First-principles data

Q: What does DFT-r2SCAN give for Rh₃CoSr₆ (space group P6₃/mcm)?
A: The heat of formation is -0.03 eV atom⁻¹.

Q: What does DFT-r2SCAN give for CuCa₂Se₃ (space group P6₃/mcm)?
A: The net spin moment is 0.17 Bohr magnetons per atom.

Q: What does DFT-r2SCAN give for the (101) face of Ga₃ZnMn₄ (space group P4/mmm)?
A: The surface energy γ is 1.44 J/m².

Task: estimate the r2SCAN+rVV10 result for PtAg₄Se₃ (space group P1̄).
Answer: V/N 19.7 Å3/atom

Task: estimate the DFT-r2SCAN result for AgCuC (space group P3).
Answer: calculated E_gap 0.00 eV

Q: What does DFT-r2SCAN give for marshite (CuI)?
A: The bulk modulus is 44 GPa.
In experiments on it, the bulk modulus is 36.6 GPa (powder, high-pressure neutron diffraction).

Task: estimate the DFT-r2SCAN result for LaTa2NbN6 (space group Cm).
Answer: net spin moment 0.00 Bohr magnetons per atom

Task: estimate the DFT-r2SCAN result for SrI₂ (space group Pbca).
Answer: rigidity modulus 9 GPa and tensile modulus 24 GPa

Q: What does r2SCAN+U give for MnMoBO4 (space group Pnma)?
A: The V/N is 10.5 Å3/atom.

Task: estimate the r2SCAN+D4 result for 1T-VS₂.
Answer: heat of formation -1.04 eV atom⁻¹

Task: estimate the r2SCAN+rVV10 result for HgGeMoBr6 (space group P-1).
Answer: maximum local magnetic moment 0.79 Bohr magnetons, magnetic polarization J 0.00 T and energy of the lowest non-ferromagnetic order relative to the ferromagnetic state -81 meV per magnetic atom

Task: estimate the r2SCAN+rVV10 result for NaZnBi6 (space group P21/m).
Answer: V/N 30.9 Å3/atom